Simulation summary

We ran DFT (PBEsol) on Ba₂Zn₇In (space group C222) (remark: doubtful: it relaxed to a cell whose proportions differ from the given one's by over 8%) and found that its density of electronic states g(E) within roughly 0.4 eV on either side of the Fermi level is 0.618 states/eV per atom.

We ran TPSS on a substitutional Lu impurity (12-fold site) in A15 wolfram (1 in 32) (remark: doubtful: it includes the strain energy of another functional's geometry) and found that its substitutional energy is 2.38 eV.

We ran DFT (r2SCAN) on a neutral Ca vacancy in CaNiSi₃ (space group I4mm) (25-atom cell) and found that its mean outward relaxation of the nearest neighbours around the defect is -0.042 Å and its largest displacement magnitude among host-lattice atoms is 0.100 Å.

When Hf substituting for Ti in TiW2 (space group Fd-3m) (1 in 8) is calculated with r2SCAN-L, the density of electronic states g(E) within roughly 0.4 eV on either side of the Fermi level is 0.510 states/eV per atom.

We ran DFT (r2SCAN) on diiron silicide (space group P4/mmm) and found that its net magnetization is 0.91 μB/atom.

When a Cr-for-Pt substitution (next to 1 S, 2 Se and 3 Te) in Pt₂S₂SeTe (space group Cm) (1 in 12) is calculated with DFT (LDA), the density of electronic states g(E) within roughly 0.4 eV on either side of the Fermi level is 0.224 states/eV per atom, the spin polarization around the Fermi energy is 7.77 %, the total spin magnetic moment of the cell is 2.91 μ_B and the max. atomic spin moment ms is 2.804 μ_B.

When a neutral Si vacancy (site 2 of 4) in TaSi2C3 (space group Cm) (36-atom cell) is calculated with DFT (r2SCAN), the mean outward relaxation of the nearest neighbours around the defect is 0.284 Å and the largest displacement magnitude among host-lattice atoms is 0.577 Å.

We ran hybrid DFT (HSE06) on a neutral In vacancy (site 3 of 8) in In8P3As5 (space group R3m) (48-atom cell) (remark: doubtful: the moment doesn't fit the electron count, so bands are partly filled on this k-mesh) and found that its calculated E_LUMO − E_HOMO is 0.000 eV, its total spin magnetic moment of the cell is 2.5 μ_B and its max. atomic spin moment ms is 0.462 μ_B.

We ran DFT (r2SCAN) on the (110) surface of Ta3Nb2W5 (space group P2/m) (4.7 Å film) and found that its vacuum work function is 4.01 eV.

We ran DFT (r2SCAN) on a (100) slab of KAuTe₂ (space group P4/mbm) (4.0 Å film) and found that its surface energy is 0.17 J m⁻².

We ran GW (G0W0 from r2SCAN) on MgCdSi2P4 (space group I-4) and found that its calculated widest gap in the density of states around EF is 2.137 eV and its calculated E_LUMO − E_HOMO is 2.137 eV.

We ran DFT (PBEsol) on a (101̄1) slab of Co₃Ge₂ (space group R3̄m) (16.6 Å film) and found that its vacuum work function is 4.57 eV.

We ran HSEsol on a (001) slab of Ti₂MoC₃ (space group Pnma) (13.7 Å film) (remark: doubtful: it includes the strain energy of another functional's geometry) and found that its surface energy is 3.71 J m⁻².

We ran M06-SX on V substituting for Cr in SrCrO4 (space group I41/a) (25% V) and found that its calculated widest gap in the density of states around EF is 3.007 eV, its calculated E_LUMO − E_HOMO is 1.144 eV, its total spin magnetic moment of the cell is 1 μ_B and its max. atomic spin moment ms is 0.267 μ_B. In the lab, SrCrO4 (P21/c) shows an optical gap of 2.45 eV (taken as an indirect gap, at an unstated temperature, by optical absorption, on a single crystal).

We ran hybrid DFT (HSE06) on the (110) surface of YMoN3 (space group Pmc21) (12.1 Å film) and found that its average nearest-neighbor distance is 1.914 Å, its distance between the top and bottom atomic planes of the slab is 12.27 Å and its minimum interatomic distance is 1.727 Å.

When TiHf₆Zr₂ (space group Amm2) is calculated with DFT (r2SCAN), the average distance d_avg from Hf to the 11 nearest atoms is 3.138 Å.